Formula & Symmetry & Functional & Result & measured \\
\hline
CaAgRhF6 & P42nm & r2SCAN shifted to the HSE06 gap & refractive index at long wavelengths 1.65; electronic permittivity 2.71; refractive index at 589 nm 1.68; birefringence at long wavelengths 0.010; birefringence at 589 nm 0.005; Abbe number 23 & - \\
RbTlIn2Br4 & P2/m & HSE & calculated band gap 2.50 eV & - \\
M'-yttrium orthotantalate & - & GW (G₀W₀@r2SCAN) & calculated least direct gap 6.74 eV; quasiparticle weight at valence top 0.77; quasiparticle weight at conduction bottom 0.82; calculated band gap with spin-orbit coupling 6.28 eV; calculated least direct gap with spin-orbit coupling 6.71 eV & band gap = 5.1 eV (powder, absorption edge and luminescence excitation); YTaO4 (C2/c): band gap = 5.0 eV (transmittance) \\
Na2U(PO4)2 & P-3 & r2SCAN+U & electron density of states mass 14 m_e; effective density of conduction states at 300 K 1.3e+21 per cm³; distance to the next conduction band of its spin 0.00 eV; distance to the conduction bottom of the other spin 0.80 eV; hole density of states mass 26 m_e; effective density of valence states at 300 K 3.3e+21 per cm³ & - \\
InPt$_4$Rh & C2/m & r²SCAN & bulk modulus 234 GPa & - \\
Co$_3$La$_2$Ge$_5$ & Ibam & r²SCAN & volume 17.5 Å³/atom & - \\
IrCoMnV & Pmmm & r²SCAN & electrons per atom (filled shells, Ir 5d) 8.0; band centre from the Fermi level (filled shells, Ir 5d) -4.02 eV & - \\
RbGeAt$_3$ & P2$_1$/m & r2SCAN+rVV10 & electrons per atom (filled shells, Rb 4p) 6.0; band centre from the valence band top (filled shells, Rb 4p) -10.86 eV; electrons per atom (filled shells, Ge 4s) 1.9; band centre from the valence band top (filled shells, Ge 4s) -6.98 eV; electrons per atom (filled shells, Ge 4p) 2.0; band centre from the valence band top (filled shells, Ge 4p) -2.77 eV & - \\